Simulation summary

Compound, Symmetry, Case, expt., Theory, Remark, Result
ZrNbN₂, "P6̄m2, no. 187", -, -, DFT (PBEsol), -, electronic DOS in a window of about ±0.2 eV centered on the Fermi energy 0.377 states/eV per atom; average band velocity magnitude at E_F 4.338 10⁵ m/s
Cd₅Hg₂ZnSe₈, "P1, no. 1", -, -, DFT (r2SCAN), -, lattice parameter along the a axis 4.298 Å; cell length b 8.251 Å; c 13.39 Å
LiSbSe₂, "P4/nmm, no. 129", -, -, revPBE+D3(BJ), doubtful: it includes the strain energy of another functional's geometry, heat of formation -0.63 eV atom⁻¹
Al₂In₂AsSb₃, "Cmm2, no. 35", -, -, PET-OMat-S (machine-learned potential), -, mean atomic volume 31.4 A^3/atom
(110)-oriented rock-salt HfN surface, "Fm3̄m, no. 225", thickness t = 6.4 Å, HfN (Fm-3m): work function = 3.7 eV, DFT (PBE), -, E_vac − E_F 3.52 eV
ZrSnSe₄, "P2/m, no. 10", -, -, optB88-vdW, -, incompressibility 32 GPa
MgCd₃O₄, "Pm, no. 6", -, -, DFT (r2SCAN), -, heat of formation -1.60 eV atom⁻¹
Sb₂O₂BrI, "P4mm, no. 99", -, -, RPBE+D3, doubtful, directional harmonic mean hole mass ⟨1/m_h*⟩⁻¹ 0.578 mₑ
BaPbMoWO₈, "I4̄, no. 82", -, -, PET-OMAD-S (machine-learned potential), -, incompressibility 65 GPa
SnSe2, -, sheet, -, DFT (PBE), -, average in-plane Young's modulus Y_2D 56.94 N/m
NbMo, "Cmmm, no. 65", "neutral Nb_Mo center, -1.5% biaxial strain in the (100) plane, 32-atom supercell", -, DFT (PBE), -, electronic DOS in a window of about ±0.4 eV centered on the Fermi energy 0.673 states/eV per atom
PdPt3S4, Fmmm, -, -, MACE-MPA-0 (machine-learned potential), -, polycrystalline shear wave velocity 1.736 km s⁻¹; elastic Debye temperature θ_D 218.3 K
FeB, "Pnma, no. 62", -, "saturation moment per atom = 0.56 μB (FeB type, bulk magnetic measurements)", DFT (PBEsol), -, magnetic moment 0.56 μ_B/atom
CdZnO2, P3m1, "N substituting for O (next to 1 Cd and 3 Zn), 25% N", -, rSCAN, doubtful, net μ_spin per cell 0.987 Bohr magnetons; maximum atom-resolved spin moment 0.675 Bohr magnetons
SnSi₂Ge₃, "P3m1, no. 156", "neutral Si_Ge center (site 4 of 6), 48-atom supercell", -, B3LYP, -, calculated maximum gap around the Fermi energy 0.290 eV; calculated HOMO-LUMO gap 0.290 eV
In2GaP2As, Imm2, "(010) surface, 6.1 Å film", -, DFT (r2SCAN), doubtful: it includes the strain energy of another functional's geometry, surface energy 0.80 J m-2
Al₄P₃As, "Cm, no. 8", "neutral V_As center, 32-atom supercell", -, mBJ, -, net μ_spin per cell 1 Bohr magnetons; maximum atom-resolved spin moment 0.045 Bohr magnetons
CuCl, "P4₂/ncm, no. 138", "nanosheet, 2 layers thick", -, PBE+D3(BJ), -, EA 3.42 eV
MgCdB₄H₁₆, "Cmm2, no. 35", -, -, DFT-LDA, -, conduction-band effective mass 0.56 mₑ
Ti₇NiSi₈, "Cm, no. 8", -, -, DFT (PBE), -, calculated HOMO-LUMO gap 0.000 eV
TiNbRu₄Al₂, "R3̄m, no. 166", "Mo_Nb center, 1 out of 4", -, PW91, doubtful: it includes the strain energy of another functional's geometry, substitutional energy 0.73 eV
(112̄0)-oriented hexagonal CdTe surface, -, thickness t = 13.8 Å, "CdTe (P63mc): band gap = 1.47 eV (film, UV-Vis absorption)", DFT (PBEsol), -, calculated smallest direct gap 1.347 eV
TiFeI₆, "R3, no. 146", "nanosheet, layer count 1", -, rVV10, -, magnetic moment 0.50 μ_B/atom
GeSiO₄, "Cmmm, no. 65", "neutral V_O center (next to 1 Ge and 2 Si), biaxial ε_∥ = +2% on (001) ≡ {001}_tet, 24 atoms/cell, μ_i from the pure elements", -, rSCAN, doubtful: it includes the strain energy of another functional's geometry, formation energy E_f 5.08 eV